{"compound": "F/Mo(110) with 1.2 F atoms nm⁻² adsorbed on the originally clean surface", "system": "removal of one surface atom as Mo(g), A = 0.84 nm² per surface cell", "method": "r²SCAN+rVV10", "remark": "not checked against measurements; an upper bound", "E_rem, lowest value among the sites found, any ligands sourced from the surface [eV]": 7.10}
{"compound": "amorphous SiO2 with an orthorhombic Hf0.5Zr0.5O2(100) overlayer", "system": "O atom (bonded to 2 Hf at 2.08 to 2.23 Å and 2 Zr at 2.14 to 2.27 Å; 2.6 Å from the defect's centre; 5.1 Å into the orthorhombic Hf0.5Zr0.5O2 from the interface) at an O vacancy (charge +2; 5.7 Å into the orthorhombic Hf0.5Zr0.5O2 from the interface) in a stack", "method": "HSE06 ΔSCF", "remark": "atoms' shifts narrowly missed their lab check; one small model of the interface; the alloy is an ordered stand-in; atoms move off their sites; the defect has rebonded away from its first site", "XPS binding-energy shift of O 1s from the same atom's defect-free value [eV]": 0.43}
{"compound": "β-Si3N4", "space_group": "P63/m", "system": "Ti on Si's site next to interstitial H, charge -2, Cs symmetry, local vibrational mode: the 7th highest of 7, mostly of atoms other than the defect's H, in a phonon gap", "method": "r²SCAN", "fractional contribution to the mode kinetic energy from a N atom in the neighbourhood of the defect": 0.05}
{"compound": "SiO2(0001) (α-quartz, 9.7 geminal SiOH/nm²)", "system": "etch step (*O)2Si(OH)2 + HCOOH(g) → (*O)Si(OCHO)(OH)2 + *OH (HCOOH breaking the Si-O back bond), 1.44 nm² slab model", "method": "HSE06-D3(BJ)//r²SCAN+rVV10", "remark": "not checked against measurements", "reactant adsorption energy (negative if bound) [eV]": -0.61, "reaction energy from separated reactants to product [eV]": 1.21, "energy of reaction from isolated reactants to product at the most favorable site sampled [eV]": 0.32}
{"compound": "freestanding (101)-oriented rutile TiO2 (P42/mnm) film 6 cation layers thick", "system": "2 by 1 cell, each surface having taken up 1 H2O for every 50 Å²", "method": "r²SCAN+rVV10", "remark": "not checked against measurements; sensitive to the arrangement of H", "magnitude of the vacuum-level offset between the two faces [eV]": 0.01, "Δ(E_vac − E_VBM) relative to the bare film (bulk VBM, mean of the two faces) [eV]": -0.46}
{"compound": "fluorinated monoclinic HfO2(001), with 7.6 bridging F per nm²", "system": "etch step *HfF2 + HCl(g) → *HfF2-Cl + H (on 1 O) (HCl splitting its H-Cl bond), A = 1.06 nm² per surface cell", "method": "RPBE//r²SCAN+rVV10", "remark": "not checked against measurements; the surface is metastable, as it has a lower form", "reaction energy from the separated reactants to the product [eV]": -0.61}
{"compound": "reactant complex of the gas-phase reaction RuO4 + SiF(OSiH3)3 → RuO3(OSi(OSiH3)3)F", "system": "singlet; second reactant: a molecular model of a fluoride; surface modeled: silica", "method": "ωB97X-D3(BJ)", "entropy change from the isolated reactants at 298 K and 1 bar [J/(mol K)]": -142.3, "sum of Hirshfeld charges on the atoms of the first reactant [e]": 0.05}
{"compound": "bare Ru(0001)", "system": "reaction HfCp(NMe2)3 → C11H22HfN3* + H* (by C-H scission; HfCp(NMe2)3 = (cyclopentadienyl)tris(dimethylamido)hafnium) at a full inhibitor layer of trimethylamine (bound by NMe3 → C3H8N* + ½ H2; 3.2 per nm²), 1.57 nm² cell", "method": "r²SCAN+rVV10", "remark": "not checked against measurements; the inhibitors move aside, over an unknown barrier", "energy of the adsorbed products relative to the separated reactants [eV]": 0.10}
{"compound": "reaction Rh(cod)(Cp)* → Rh(cyclo[CH2CH2CHCHCH2CHCHCH])(Cp)* + H* on Rh(111) precovered with 7.6 O per nm²", "system": "1.57 nm² cell, cod: 1,5-cyclooctadiene", "method": "r²SCAN+rVV10//rev-vdW-DF2", "remark": "the same calculation in rev-vdW-DF2 missed its lab check on clean surfaces' barriers; the layer rearranges into a higher form than its reference, and a lower one may exist; the search may have missed a lower arrangement of the layer; any barrier to entering the layer is left out; the slab's lower magnetic state isn't used", "E_TS − E(gas-phase reactant) [eV]": -0.75}
{"compound": "InGaZnO4", "space_group": "P2/m, #10", "system": "(Sn_Ga–H_i) defect complex, cation-ordered structure, total magnetic moment 1 μB for q = +1 and 0 μB for q = 0, metastable configuration at q = +1", "method": "r²SCAN", "remark": "one charge is never the lowest (negative U); the pair isn't bound at some charges; this method missed its lab check", "donor level (0/+1) above E_v [eV]": 0.43, "donor level (0/+1) below E_c [eV]": 1.36}
{"compound": "non-crystalline In-Zn oxide of metal composition In:Zn = 1:2", "system": "O atom (of a hydroxyl; neighbours In at 2.11 Å (which has 4 O), In at 2.18 Å (6 O); H at 0.992 Å; 0.99 Å from the defect) at an O vacancy holding two H (charge +2; as one H on metal and a hydroxyl; the missing O was bonded to 2 In and 2 Zn; nearest metals Zn at 1.9 Å, In at 2.0 Å, In at 2.3 Å, Zn at 3.0 Å and Zn at 3.5 Å)", "method": "LAK on r²SCAN geometries", "remark": "such values missed their lab check; a learned potential made the glass; the sign means little, as η is near 1", "oxygen-17 quadrupolar coupling C_Q [MHz]": 5.52, "EFG asymmetry parameter η": 0.97}
{"compound": "IrAl", "space_group": "Pm-3m", "system": "randomly placed Cl atoms on Ir sites, 2.8 per 100 lattice sites, or 6% of the Ir sites, atoms at rest, averaged over directions", "method": "r²SCAN + Kubo-Greenwood on PBEsol geometries", "remark": "not checked against measurements; the extrapolation to zero broadening is over 20% unsure; spin-orbit coupling, which is left out, would probably raise it; many defects may have changed form on relaxing", "residual electrical resistivity [micro-ohm cm]": 79.4, "residual electrical resistivity normalized by defect concentration [μΩ cm per % of sites]": 28}
{"compound": "La_Hf–V_O pair at the 180° (010) DW in polar o-phase HfO2 (Pca2_1)", "system": "with the tetragonal pattern reversed and the polar layers in register, which is locally Pbca, charge +1, defect at (0, 0, 0) and (0.25, -0.25, -0.25) of the non-polar parent's cell, 3-fold O site, one defect per 53 Å² of wall, wall moving with oxygen staying in its cation tetrahedron", "method": "r²SCAN+rVV10", "remark": "not checked against measurements", "total barrier to moving the same area of domain wall with no defect present [eV]": 2.124}
{"compound": "amorphous Al2O3 with 7.2 OH per nm²", "system": "reaction O-H* + MoO2Cl2 → O-MoO2Cl* + HCl at a full inhibitor layer of 1-octanethiol (bound by OctSH + OH* → C8H17S* + H2O; 4.5 per nm²), 1.11 nm² cell, gas at 10 Pa", "method": "transition-state theory on r²SCAN+rVV10", "remark": "not checked against measurements; an unconfirmed saddle; one patch of a glass that a learned potential made; the separated products may be too high; the slab has a lower form; with estimated vibrations", "log10 of the net rate per site in s⁻¹ at 250 °C, for this reaction in the absence of competing ones": -13.3, "log10 of the net rate per site in s⁻¹ at 400 °C, for this reaction in the absence of competing ones": -10.4, "log10 of the net rate per site in s⁻¹ at 550 °C, for this reaction in the absence of competing ones": -8.5}
{"compound": "Cl on O's site in amorphous In-Ga-Zn oxide (In:Ga:Zn = 1:3:2)", "system": "at an O site originally bonded to Ga at 1.79 Å, Zn at 1.94 Å, Zn at 2.10 Å, In at 2.41 Å", "method": "HSE06 (relaxed in HSE06)", "remark": "a learned potential made the glass; not checked against measurements; one site in one model; the ion has left its site, so it's more like an interstitial near a neutral vacancy", "transition level (−1/+1) below E_c [eV]": 0.30}
{"compound": "otherwise chlorine-terminated Si(001)-2×1 surface", "system": "reaction Si(SiH3)4(g) → Si(SiH3)3* + SiH3* (dissociative adsorption) at the two atoms of one dimer (bare Si and bare Si), lateral cell size 2.36 nm²", "method": "r²SCAN+rVV10", "remark": "not checked against measurements", "reactant adsorption energy (negative if bound) [eV]": -1.13, "reaction energy relative to the separated reactants [eV]": -2.01}
{"compound": "gas-phase dissociative electron attachment e⁻ + Mo(CO)2(CNMe) → Mo(CO)(CNMe)⁻ + CO", "system": "CNMe: methyl isocyanide", "method": "B2GP-PLYP-D3(BJ)//ωB97X-D3(BJ)", "remark": "not checked against measurements; spin-contaminated", "thermodynamic threshold (T = 0 K) [eV]": 1.67}
{"compound": "diamond (C)", "system": "N_C, zero net charge, N↑ − N↓ = 1", "method": "HSE", "remark": "from a small supercell, whose images affect the defect strongly", "on-site spring constant k_min of nitrogen in the most compliant direction [eV/Å²]": 30.2, "on-site force constant of N along the intermediate principal axis [eV/Å²]": 49.9, "largest eigenvalue of the on-site force-constant matrix of N [eV/Å²]": 49.9}
{"compound": "Cl-adsorbed NiSi(010) (0.9 atoms/nm² on the bare surface, Pnma setting with b shortest)", "system": "A = 1.13 nm² per surface cell", "method": "r²SCAN+rVV10", "remark": "from a provisional projection; the starting surface has a lower form", "average Cl–Si ICOHP of added Cl bonded to 1 Si [eV]": -6.62, "average covalent bond order ICOBI between Cl and Si for newly added Cl bonded to 1 Si": 0.81}
{"compound": "non-crystalline In–Ga–Zn oxide with [In]:[Ga]:[Zn] = 2:1:1", "system": "In atom (bonded to 5 O at 2.06 to 2.47 Å), pristine structure from quench run 1", "method": "r²SCAN", "remark": "such values missed their lab check, which had only other elements; a learned potential made the glass", "¹¹⁵In quadrupole coupling C_Q (eQV_zz/h) [MHz]": 283, "EFG asymmetry parameter η": 0.27}
{"compound": "short-circuited CoSi2(111)/wz-GaN(0001)/CoSi2(111) heterostructure with each electrode terminated by its Si plane", "system": "single-domain ferroelectric 8 cation planes thick, misfit taken up by straining fluorite-type CoSi2, abrupt interfaces", "method": "RPBE on r²SCAN+rVV10 geometries", "remark": "the same calculation in r2SCAN+rVV10 missed its lab check; an electrode reconstructed; a band edge is near the Fermi level in r2SCAN+rVV10, so carriers may spill into the film; includes any change in the interface's bonding", "electron barrier with polarization pointing away from the electrode minus that with it pointing toward the electrode [eV]": -0.84}
{"compound": "reaction Al(CH3)3* → Al(CH3)2* + CH3* on Al/Ni-terminated NiAl(110) precovered with 3.2 CH2CHCH2 per nm²", "system": "lateral cell area: 0.94 nm²", "method": "harmonic transition-state theory on RPBE//rev-vdW-DF2", "remark": "the saddle has no imaginary mode on a rigid slab; may be too fast, as any rise to the separated fragments isn't counted", "log10 of the reactive sticking coefficient at 300 °C, neglecting site blocking by the layer": -20.6}
{"compound": "α-MoGe2", "system": "r2SCAN-relaxed structure, b < a < c", "method": "GGA-PBEsol", "ρλ along the a axis at constant λ [×10⁻¹⁶ Ω m²]": 86.4, "resistivity–mean free path product for transport along b, constant-λ approximation [×10⁻¹⁶ Ω m²]": 65.9, "ρλ along the c axis at constant λ [×10⁻¹⁶ Ω m²]": 81.2, "resistivity-mean free path product ρλ in the constant-λ approximation (from the orientationally averaged conductivity) [×10⁻¹⁶ Ω m²]": 76.8}
{"compound": "zinc-blende GaAs", "system": "Ru_Ga", "method": "DD-RSH-CAM", "zero-phonon transition energy for electron capture by the q = +1 defect [eV]": 0.98}
{"compound": "non-crystalline In–Ga–Zn oxide with [In]:[Ga]:[Zn] = 3:1:1", "system": "In atom (bonded to 6 O; to 5 O without the defect; 2.70 Å from the defect) at interstitial H (charge -1; as H on metal; nearest metals Zn at 1.6 Å, Zn at 1.7 Å, In at 2.6 Å, In at 2.7 Å and In at 3.5 Å)", "method": "HSE06 on r²SCAN geometries", "remark": "such values missed their lab check, which had only other elements; a learned potential made the glass; usually not the lowest form at this charge; includes a lasting rearrangement of the glass", "¹¹⁵In quadrupole coupling C_Q (eQV_zz/h) [MHz]": -280}
{"compound": "isolated neutral Fe–Te diatomic system", "system": "collision treated classically, repulsive wall only, lowest state found, as a function of relative translational energy", "method": "scalar-relativistic ωB97M-V", "remark": "not checked against measurements", "diffusion cross section at 100 eV [Å²]": 4.48, "diffusion cross section at 300 eV [Å²]": 2.81, "diffusion cross section at 1000 eV [Å²]": 1.50, "diffusion cross section at 3000 eV [Å²]": 0.791}
{"compound": "asymmetric 43.2° grain boundary (5 -8 4)/(-10 -2 1) (Σ35) in L12 Al3Sc", "method": "GGA-PBEsol", "remark": "not checked against measurements", "grain boundary formation energy [J/m²]": 1.12}
{"compound": "Heusler Ni2ZrIn", "space_group": "Fm-3m", "system": "r2SCAN structure", "method": "LAK", "G/A (ballistic) across (001) [×10¹⁵ S/m²]": 0.628, "G/A (ballistic) across (110) [×10¹⁵ S/m²]": 0.690, "G/A (ballistic) across (111) [×10¹⁵ S/m²]": 0.738}
{"compound": "(10-11) Pd2Si surface", "space_group": "P-62m, #189", "system": "outer planes as cut: Pd/Si/PdSi/Si at depths of 0.0/0.2/0.7/1.2 Å", "experiment": "Pd2Si (P-62m): work function = 5.1 eV (approximate mid-value of reported values)", "method": "optB88-vdW//rev-vdW-DF2", "remark": "not checked against measurements", "work function Φ [eV]": 4.85}
{"compound": "fully H-covered 4H-SiC(000-1) (one adatom on each surface C site)", "system": "O atom (in OH; bonded to H, and to C of the surface) of reacted atomic O (turned into OH (with H from the slab, on C)), surface concentration Γ = 1.02 nm⁻²", "method": "r²SCAN on r²SCAN+rVV10 geometries", "remark": "other products may be lower", "O Bader charge (ground state) [e]": -1.13, "Bader charge of O with the core hole (hole charge included) [e]": -0.72, "Bader electrons gained by the adsorbate upon core-hole creation (overestimates the charge transfer)": 0.36}
{"compound": "slab model of the tetragonal ZrO2 (112) surface (P42/nmc, free-standing, 8 cation layers)", "system": "1 oxygen per 37 Å² of each face exchanged for 2 fluorine apiece, indices for lattice parameters 3.6, 3.6 and 5.2 Å", "method": "r²SCAN+rVV10", "remark": "not checked against measurements", "bulk energy of the parent phase with respect to monoclinic P21/c bulk [meV per cation]": 60.9}
{"compound": "IrSi", "space_group": "Pnma", "system": "(102) surface, outer planes as cut: Si/Ir/Ir/Si at depths of 0.0/0.6/1.1/1.7 Å, axes: 5.6 × 3.3 × 6.3 Å", "experiment": "IrSi (Pnma): work function = 5.08 eV (photoemission in UHV)", "method": "rev-vdW-DF2", "remark": "not checked against measurements", "work function Φ [eV]": 5.12}